Computed values

compound  space group  case  method  remark  result  experiment
LiVN2  I-42d  neutral V-on-Li antisite, 40-atom cell  r2SCAN  doubtful  largest local magnetic moment (spin contribution) 1.504 Bohr magnetons  -
wolframite-type gallium tantalate  -  H replacing O (HO) (next to 2 Ga and 1 Ta), site fraction 1/16  r2SCAN  doubtful: differences from other cells or methods may come from unequal k-meshes, smearings or other settings  largest local magnetic moment (spin contribution) 0.292 Bohr magnetons  -
CsCuC2  P4_2/mmc  neutral C vacancy (VC), 32 atoms per supercell  N12-SX  doubtful: differences from other cells or methods may come from unequal k-meshes, smearings or other settings  largest local magnetic moment (spin contribution) 0.782 Bohr magnetons  -
lanthanum ferrite (LaFeO3)  Pnma  -  HSEsol  -  largest local magnetic moment (spin contribution) 4.115 Bohr magnetons  ordered moment 4.6 μB (for Fe)
Fe2Pt3Ni3  F222  neutral Pt vacancy (VPt) (next to 4 Fe, 6 Ni and 2 Pt), 32 atoms per supercell  HSE06  -  largest local magnetic moment (spin contribution) 3.659 Bohr magnetons  -
SRO (SrRuO3)  I4/mcm  -  HSE12s  -  largest local magnetic moment (spin contribution) 1.319 Bohr magnetons  SrRuO3 (Pnma): ordered moment 1.4 μB (for Ru, neutron powder diffraction)
Mn4SnO8  C2/m  -  PBEsol  not the ground state  largest local magnetic moment (spin contribution) 3.397 Bohr magnetons  -
HfVO4  C2/m  (100) surface, 12.1 Å film  vdW-DF-cx  -  largest local magnetic moment (spin contribution) 0.931 Bohr magnetons  -
rutile molybdenum dioxide (101)  P4_2/mnm  film 7.8 angstroms in thickness  HSE06  doubtful  largest local magnetic moment (spin contribution) 1.473 Bohr magnetons  -
MoBiF6  R-3  -  HSE06  -  largest local magnetic moment (spin contribution) 2.015 Bohr magnetons  -
Fe5Si  P-3m1  -  PBEsol  -  largest local magnetic moment (spin contribution) 2.374 Bohr magnetons  -
2H-silicon  -  substitutional Li atom (LiSi), site fraction 1/48  HSE06  -  largest local magnetic moment (spin contribution) 0.063 Bohr magnetons  -
CrSnO2  P6_3/mmc  Cu replacing Cr (CuCr), site fraction 1/8  r2SCAN  -  largest local magnetic moment (spin contribution) 2.628 Bohr magnetons  -
RaMoF6  R-3m  -  TASK  -  largest local magnetic moment (spin contribution) 1.850 Bohr magnetons  -
NiTi2O5  Cmcm  -  r2SCAN  -  largest local magnetic moment (spin contribution) 1.653 Bohr magnetons  -
Ba2LaRuO6  P-1  -  r2SCAN+rVV10  not the ground state  largest local magnetic moment (spin contribution) 1.818 Bohr magnetons  ordered moment 1.96 μB (powder, for Ru, neutron diffraction)
CoSnF6  R-3  -  HSE06  -  largest local magnetic moment (spin contribution) 2.736 Bohr magnetons  -
MgV4S8  F-43m  -  HLE16  -  largest local magnetic moment (spin contribution) 2.187 Bohr magnetons  -
Ba3MnSb2O6 (10-10)  P-3m1  film 10.0 angstroms in thickness  PBEsol  -  largest local magnetic moment (spin contribution) 3.810 Bohr magnetons  -
CsRbHgSn  Amm2  neutral Hg vacancy, 32-atom cell  HSE06  -  largest local magnetic moment (spin contribution) 0.000 Bohr magnetons  -
tantalum disulfide (TaS2)  R-3m  vanadium replacing Ta, site fraction 1/8  HSE06+D3(BJ)  -  largest local magnetic moment (spin contribution) 1.819 Bohr magnetons  -
CaCoF4 (001)  I4_1/a  film 10.9 angstroms in thickness  r2SCAN+rVV10  -  largest local magnetic moment (spin contribution) 2.639 Bohr magnetons  -
Ba4Sr4Ge4AsSe15  Cm  -  LDA  doubtful: the moment doesn't fit the electron count, so bands are partly filled on this k-mesh  largest local magnetic moment (spin contribution) 0.203 Bohr magnetons  -
LaFeSnN  P4/nmm  -  HSE06  -  largest local magnetic moment (spin contribution) 2.821 Bohr magnetons  -
CaGa4O7  C2/c  Ru replacing Ga (RuGa) (site 2 of 2), site fraction 1/16  HSE06  doubtful: differences from other cells or methods may come from unequal k-meshes, smearings or other settings  largest local magnetic moment (spin contribution) 0.621 Bohr magnetons  -
2H-vanadium diselenide  -  freestanding sheet, number of layers: 1  r2SCAN+D3(BJ)-ATM  -  largest local magnetic moment (spin contribution) 1.113 Bohr magnetons; orbital moment m_orb of the most strongly magnetic element -0.010 Bohr magnetons  -
iron(II) niobate (FeNb2O6)  C2/m  -  HSE06  -  largest local magnetic moment (spin contribution) 3.553 Bohr magnetons  FeNb2O6 (Pbcn): ordered moment 3.87 μB (for Fe, 4.2 K)
FeAlF6  P-31c  neutral Fe-on-Al antisite, 48-atom cell  r2SCAN  -  largest local magnetic moment (spin contribution) 4.205 Bohr magnetons  -
BaEr2NiO5 (100)  Immm  film 3.7 angstroms in thickness  r2SCAN  -  largest local magnetic moment (spin contribution) 2.938 Bohr magnetons  -
Fe4Co (001)  Fmmm  film 9.9 angstroms in thickness  PBEsol  -  largest local magnetic moment (spin contribution) 2.551 Bohr magnetons  -
spinel GeCu2O4  -  -  rev-vdW-DF2+U  not the ground state  largest local magnetic moment (spin contribution) 0.698 Bohr magnetons  ordered moment 0.89 μB (for Cu, 2 K, neutron powder diffraction)
BaFeN3  P-1  -  HISS  -  largest local magnetic moment (spin contribution) 0.946 Bohr magnetons  -